DFT results

GGA-PBE predicts that AuAg (P-6m2) has a mean density of states in a window of roughly ±0.2 eV centred on E_F of 0.296 states/eV per atom.

revPBE predicts that V₂Se₅ (I4/mmm) (under an applied pressure of 4 GPa) (remark: doubtful: the k-mesh, or the interpolation on it, may be too coarse) has a mean density of states in a window of roughly ±0.2 eV centred on E_F of 0.735 states/eV per atom.

vdW-DF-C09 predicts that TaRu3 (Pm-3m) (+1.5% uniaxial strain along [110]) has a mean density of states in a window of roughly ±0.2 eV centred on E_F of 1.110 states/eV per atom and a mean magnitude of the group velocity on the Fermi surface of 4.842 10⁵ m/s.

GGA-PBEsol predicts that TaVWN₃ (Amm2) ([001] axis strained uniaxially by +1.2%) has a mean density of states in a window of roughly ±0.2 eV centred on E_F of 0.408 states/eV per atom, a strain energy per atom of 2.496 meV per atom and a σ (uniaxial, tension positive) of 6.892 GPa.

Measurements on Pt (Fm-3m) find a shear modulus of 64.2 GPa (pure, drawn), a Young's modulus of 173 GPa (fcc, 293 K), a C11 of 347 GPa (cubic, single crystal, 298 K) and a C12 of 245.8 GPa (single crystal, 300 K, inelastic X-ray scattering). LAK gives platinum a mean density of states in a window of roughly ±0.2 eV centred on E_F of 1.873 states/eV per atom, a mean magnitude of the group velocity on the Fermi surface of 3.998 10⁵ m/s, a Hill-averaged shear modulus G_H of 30.26 GPa, a modulus of elasticity (Hill average) of 86.57 GPa, a second-order elastic constant C11 of 246.9 GPa and a second-order elastic constant C12 of 188.3 GPa.

GGA-PBEsol gives Sn₂CGe (R3m) (uniaxially strained by +2% along [1-100], zero transverse strain) a mean density of states in a window of roughly ±0.2 eV centred on E_F of 0.188 states/eV per atom, a mean magnitude of the group velocity on the Fermi surface of 4.363 10⁵ m/s, a strain energy per atom of 2.700 meV per atom and a σ (uniaxial, tension positive) of 2.200 GPa.

GGA-PBEsol gives Ba₂TiNbO₆ (Fm-3m) a mean density of states in a window of roughly ±0.2 eV centred on E_F of 0.216 states/eV per atom.

r2SCAN+rVV10 gives aluminum telluride (P-3m1) a mean density of states in a window of roughly ±0.2 eV centred on E_F of 0.274 states/eV per atom.

LDA predicts that 1T-titanium diselenide (under an applied pressure of 3 GPa) has a mean density of states in a window of roughly ±0.2 eV centred on E_F of 0.341 states/eV per atom and a mean magnitude of the group velocity on the Fermi surface of 4.081 10⁵ m/s.

GGA-PBE gives MnVO₄ (Cmmm) (ε_biax = +1% in the (001) plane) a mean density of states in a window of roughly ±0.2 eV centred on E_F of 0.442 states/eV per atom, an electron spin polarization in an energy window around E_F of 6.96 %, a largest atomic spin magnetic moment of 2.829 μB, a strain energy per atom of 1.872 meV per atom and a direction-averaged in-plane stress σ_ip (positive for tension) of 3.426 GPa.

GGA-PBE predicts that Ti2AlC MAX phase (P63/mmc) (at 3 GPa) has a mean density of states in a window of roughly ±0.2 eV centred on E_F of 0.348 states/eV per atom.

LDA predicts that SiSI₂ (C2/m) (same cell size and shape as SiSeI₂) has a mean density of states in a window of roughly ±0.2 eV centred on E_F of 0.437 states/eV per atom.